DFT results

Formula & Space group & Case & Functional & Remark & Result & experimental value \\
\hline
trigonal In$_3$GaTeSe$_3$ & P3m1 & +2.4% biaxial strain in the (0001) plane & HSE06@PBE & doubtful: the gap is so narrow that the bands may be crossed or inverted & calculated VBM–CBM gap 0.06 eV & - \\
trigonal TaVCN & P31m & +1.5% uniaxial strain along [11-20] & RPBE & - & density of states within about 0.4 eV of the Fermi energy 0.627 states/eV per atom & - \\
rock-salt LiCl & Fm-3m & +2% biaxial strain in the (001) plane, other dimensions held & GGA-PBEsol & doubtful & hole conductivity effective mass (directional harmonic mean) 1.130 m_0 & - \\
NiAs-type AlP & - & at 2 GPa, started as NiAs type & LDA (VWN) & doubtful: it includes the strain energy of another functional's geometry & enthalpy with the P63/mmc phase taken as zero -480.4 meV/atom & - \\
Cs2Ge2Cl3Br3 & Cm & at 1 GPa & r2SCAN+D3(BJ) & - & conduction-band effective mass 0.13 m_0 & - \\
hexagonal GaGeN$_2$ & P6$_3$/mmc & - & GGA-PBEsol & - & cell volume per atom 11.8 Å^3/atom & - \\
monoclinic TaNbO$_5$ & P2$_1$/m & -3.6% uniaxial strain along [010] & HSE06@PBE & - & calculated E$_g$ (direct) 4.791 eV & - \\
trigonal GeSi$_3$C$_4$ & P3m1 & -1.5% biaxial strain in the (0001) plane, other dimensions held & GW (G0W0@PBEsol) & - & calculated VBM–CBM gap 2.68 eV & - \\
orthorhombic CoPtNi$_6$ & Pmm2 & - & r²SCAN & - & calculated VBM–CBM gap 0.00 eV & - \\
Ga3Al4P7 & R3m & R3m order with 43% unlike pairs & r²SCAN & - & cell parameter a 3.867 Å; cell parameter along the c axis 66.28 Å; theoretical density 3.099 g/cm³; average nearest-neighbour interatomic distance 2.367 Å & - \\
antifluorite Rb$_2$S & - & at 6 GPa & GGA-PBE & without LO-TO splitting & maximum zone-center phonon frequency (no LO-TO splitting) 206 1/cm & - \\
CuAu-ordered GaInP2 & P-4m2 & at 1.5 GPa & r2SCAN+rVV10 & - & calculated E$_g$ (direct) 1.435 eV & GaInP2 (alloy, F-43m) at ambient pressure: band gap = 1.9 eV (295 K) \\